| Crystal | Symmetry | System | measured | Functional | Remark | Result |
|---|---|---|---|---|---|---|
| Hf2TeSeS2 | - | 2D form | - | GGA-PBEsol | - | average electron effective mass 0.34 mₑ |
| SnSi7C8 | Pm | - | - | GGA-PBEsol | - | cell parameter a 5.441 Å; unit cell dimension b 3.137 Å; c lattice constant 10.29 Å; volumetric mass density 3.889 g/cm^3; average distance from each atom to its closest neighbor 1.894 Å; lattice parameter β (conventional cell) 90.01 ° |
| tetragonal FeCoNi6 intermetallic | P4/mmm, tetragonal | - | - | GGA-PBE | - | average volume per atom 11 Å³ per atom |
| trigonal yttrium oxysulfide | - | (11-20) biaxial strain, ε = +1% | - | LDA | - | hole effective mass (harmonic mean over directions) 0.913 mₑ |
| tetragonal CsLiSnN2 (cesium lithium tin nitride) | P-4m2, tetragonal | (001) biaxial strain, ε = +1% | - | GW (G0W0@PBE) | - | calculated bandgap 1.0 eV |
| orthorhombic Ni3PdGeSi | Pmma, orthorhombic | under 1.5 GPa pressure | - | r²SCAN | - | average volume per atom 12 Å³ per atom |
| monoclinic yttrium tantalate | P2_1, monoclinic | - | YTaO4 (M' monoclinic, P2/c): formation enthalpy -2067 kJ/mol (powder, 298 K, oxide melt solution calorimetry with literature oxide enthalpies) | LDA | doubtful: it includes the strain energy of another functional's geometry | E_f -3.7 eV per atom |
| trigonal Si6C5Ge | P3m1, trigonal | - | - | rev-vdW-DF2 | - | cell parameter a 3.063 Å; c lattice constant 18.32 Å; volumetric mass density 3.361 g/cm^3; average distance from each atom to its closest neighbor 1.935 Å |
| rhombohedral B2NP | R3m, rhombohedral | (0001) biaxial strain, ε = -2% | - | LDA | - | lowest zone-center optical phonon frequency (negative if imaginary) 294.4 cm^-1 |
| CaV2B2O7 | R-3c | - | - | r²SCAN | - | largest atomic spin magnetic moment 1.810 Bohr magnetons |
| monoclinic HfZr2O6 (hafnium zirconium oxide) | C2, monoclinic | at the lattice parameters of HfTi2O6 | - | GGA-PBEsol | - | lowest zone-center optical phonon frequency (negative if imaginary) 80.69 cm^-1; ε∞ (isotropic average) 3.081; directionally averaged long-wavelength refractive index 1.755 |
| monoclinic TaVO5 (tantalum vanadium oxide) | P2_1/m, monoclinic | (001) biaxial strain, ε = +2.4% | - | PBE+D3(BJ) | - | distance from oxygen to the furthest atom in its first coordination sphere 2.063 Å; strain along the (001) plane normal -2.185 % |
| PtSnS2Se2 | - | 2D form, uniaxially strained in-plane by +1%, normal to a shortest lattice vector | - | GGA-PBEsol | doubtful | E_vac − E_VBM 5.4 eV |
| ScTaNb2Mn2 | Imm2 | - | - | r²SCAN | - | N(E) within ~0.2 eV of EF 0.648 states/eV per atom |
| trigonal ZrVCSn | P3m1, trigonal | - | - | LDA | - | E_f 0.9 eV per atom |
| trigonal Al2Cu intermetallic | P-3m1, trigonal | - | - | r²SCAN | - | lowest zone-center optical phonon frequency (negative if imaginary) 164.8 cm^-1 |
| trigonal CdHgZn2S4 (cadmium mercury zinc sulfide) | P3m1, trigonal | (0001) biaxial strain, ε = -3% | - | HSE | - | calculated direct band gap 1.582 eV |
| trigonal Ga2InP3 (gallium indium phosphide) | P3m1, trigonal | - | - | r²SCAN | - | average volume per atom 22 Å³ per atom |
| trigonal CdHgSTe | P3m1, trigonal | +0.75% [11-20] uniaxial strain | - | PET-OMAD-S (machine-learned potential) | without LO-TO splitting | highest-frequency Γ mode without LO–TO splitting 237 cm^-1 |
| orthorhombic HfMoSi2 (hafnium molybdenum silicide) | Pmm2, orthorhombic | - | - | SevenNet-l3i5 (machine-learned potential) | doubtful: it relaxed to a cell whose proportions differ from the given one's by over 8% | GH 61.95 GPa; modulus of elasticity (Hill average) 162.3 GPa; Poisson's ratio (Hill) 0.310; longitudinal wave velocity of the polycrystalline aggregate 5.191 km s⁻¹; polycrystalline shear wave velocity 2.724 km s⁻¹; Debye temperature ΘD from the average sound velocity 356.7 K |
| CrCoAs | P4/nmm | +4.5% biaxial strain in the (001) plane, other dimensions held | - | GGA-PBEsol | - | N(E) within ~0.2 eV of EF 1.133 states/eV per atom; spin polarization near the Fermi level 55.27 %; largest atomic spin magnetic moment 2.370 Bohr magnetons |
| CaFe2P2 | I4/mmm | - | a = 3.855, c = 9.985 Å | r²SCAN | - | volumetric mass density 4.947 g/cm^3; average distance from each atom to its closest neighbor 2.349 Å; cell parameter a 3.797 Å; c lattice constant 9.950 Å; ⟨dNN⟩ (Fe site, 4-fold coordination) 2.176 Å |
| platinum disulfide | - | 2D form | - | GGA-PBE | - | electron affinity (EA) 4.6 eV |
| orthorhombic Li2MnInF7 (lithium manganese indium fluoride) | Imma, orthorhombic | - | - | PBE+U | - | average volume per atom 14 Å³ per atom |
| orthorhombic RuNi intermetallic | Cmmm, orthorhombic | - | - | optB88-vdW | - | net magnetic moment μ 0.0 Bohr magnetons per atom |
| rhombohedral In3Ga3WO12 (indium gallium tungsten oxide) | R3, rhombohedral | - | - | HSE06@PBE | - | calculated direct band gap 3.561 eV |
| TiMoCo6 | P4/mmm | - | - | EAM (force field) | - | average volume per atom 12 Å³ per atom |
| cubic cobalt monogermanide | Pm-3m, cubic | - | - | GGA-PBEsol | - | bulk modulus B 176 GPa |
| monoclinic NiAl7 intermetallic | C2/m, monoclinic | - | - | EAM (force field) | - | lowest zone-center optical phonon frequency (negative if imaginary) 78.51 cm^-1 |
| orthorhombic WMo3Se8 (tungsten molybdenum selenide) | Pmm2, orthorhombic | +2.25% [100] uniaxial strain | - | GFN1-xTB (tight binding) | doubtful: it relaxed to a cell whose proportions differ from the given one's by over 8% | calculated bandgap 1.0 eV |
| cubic cesium manganese fluoride | Pm-3m, cubic | - | - | HSE | - | net magnetic moment μ 0.0 Bohr magnetons per atom |
| monoclinic Pb3CoRhO6 (lead cobalt rhodium oxide) | C2/c, monoclinic | - | - | r²SCAN | - | largest atomic spin magnetic moment 2.710 Bohr magnetons |